1. AgCl (P63mc), (10-10) surface plane, 14.6 Å thick: HSE06@PBE electron affinity χ 4.7 eV [experiment: AgCl (Fm-3m): electron affinity 3 eV]
2. Na2CuTiS4 (P-6m2): PBE N(E) within ~0.4 eV of EF 0.532 states/eV per atom
3. Janus SnSSe (P3m1): LDA enthalpy of formation -0.4 eV/atom
4. CoAu3Cu2Sn6 (P-3m1), (10-10) surface plane, 7.2 Å thick: PBEsol surface energy per unit area 0.9 J/m2
5. rhombohedral CrCl3 (R-3), sheet, 1 layer: vdW-DF-cx energy of cleavage 0.3 J/m2
6. WGeSi (Cmmm), (010) surface plane, 4.0 Å thick: PBE average nearest-neighbor distance 2.573 Å, film thickness t from the outermost nuclear positions 2.744 Å, minimum interatomic distance 2.403 Å
7. CsO (Immm), sulfur replacing oxygen (SO), site fraction 1/16: RPBE+D3 (remark: doubtful: it includes the strain energy of another functional's geometry) substitution energy E_sub -0.3 eV
8. orthorhombic PtSi (Pnma), (001) surface, 14.8 Å film: PBEsol N(E) within ~0.2 eV of EF 0.349 states/eV per atom
9. WC-type TaC, sulfur replacing carbon (SC), site fraction 1/18: PBE a-axis lattice constant 3.070 Å, c 2.906 Å, average distance from the impurity site to the 6 nearest atoms 2.443 Å, relative change in mean atomic volume 2.015 %
10. Si3C2Ge (I-4m2), (100) surface plane, 8.2 Å thick: revPBE+D3(BJ) (remark: doubtful: it includes the strain energy of another functional's geometry) surface energy per unit area 1.7 J/m2
11. PdPb2 (I4/mcm): EAM (force field) (remark: doubtful: it relaxed to a cell whose proportions differ from the given one's by over 8%) cell volume per atom 25 Å³/atom [experiment: volume 22.95 Å³/atom (diffraction)]
12. wurtzite CdS (P63mc), (10-10) surface, 7.2 Å film: PBE ionization energy 5.9 eV [experiment: CdS (P63mc): ionisation energy 7.26 eV (photoemission)]